Calculated properties

formula & space group & case & lab value & theory & remark & result \\
\hline
monoclinic Ga$_2$Al$_2$AsSb$_3$ & Cm, no. 8 & - & - & PET-OMat-S (machine-learned potential) & - & Debye temperature from elastic constants 277.3 K \\
zinc-blende InSb & F-43m & +2% uniaxial strain along [110] & unstrained InSb (sphalerite, F-43m): band gap 0.18 eV (at Γ) & HISS & - & computed direct gap E$_g$,dir 0.620 eV; E(ε) − E(0) 3.331 meV atom⁻¹; stress along the uniaxial loading direction (positive for tension) 1.613 GPa \\
trigonal TiNbAu & P-3m1, no. 164 & - & - & DFT (LDA) & - & E$_{form}$ -0.29 eV atom⁻¹ \\
AgTaWMo & Pm & - & - & DFT-PBEsol & - & E$_{form}$ 0.30 eV atom⁻¹ \\
cubic HfRuIrAl & F-43m, no. 216 & - & - & DFT (r2SCAN) & - & mean atomic volume 15.2 A^3/atom \\
orthorhombic CsBrF$_2$ & Pnnm, no. 58 & - & - & r²SCAN+D4 & - & lowest Γ-point phonon frequency excluding acoustic modes (imaginary reported as negative) 24.24 cm⁻¹; direction-averaged optical dielectric constant 2.303; n$_∞$ (orientational average) 1.517 \\
tetragonal Ta$_3$TiW$_4$ & P4/mmm, no. 123 & - & - & hybrid DFT (HSE06) & - & C33 317.6 GPa; C44 50.86 GPa; Poisson's ratio ν$_H$ in the Hill approximation 0.398; longitudinal acoustic velocity (polycrystalline average) 4.371 km/s; polycrystalline transverse sound velocity 1.802 km/s; Debye temperature from elastic constants 238.3 K \\
hexagonal YZrSnC & P6$_3$mc, no. 186 & - & - & DFT-PBEsol & - & E$_{form}$ -0.77 eV atom⁻¹ \\
YFe2Ga2C & P4/mmm & - & - & SOGGA & - & lowest Γ-point phonon frequency excluding acoustic modes (imaginary reported as negative) 132.9 cm⁻¹ \\
Ge3Pb3C2 & Pmm2 & - & - & DFT (r2SCAN) & - & density of electronic states g(E) within roughly 0.2 eV on either side of the Fermi level 0.281 states/eV per atom \\
monoclinic K$_2$TeBr$_3$Cl$_3$ & Cm, no. 8 & - & - & hybrid DFT (HSE06) & doubtful & effective mass of electrons 0.77 mₑ \\
zinc oxide (ZnO) & - & -3% biaxial strain parallel to (10-10) & ZnO (P63mc): highest zone-centre phonon 552 cm⁻¹ (the silent B1 mode, at 10 K, by inelastic neutron scattering, on a single crystal) & DFT-PBEsol & without LO-TO splitting & ω$_{max}$(Γ) 538 cm⁻¹ \\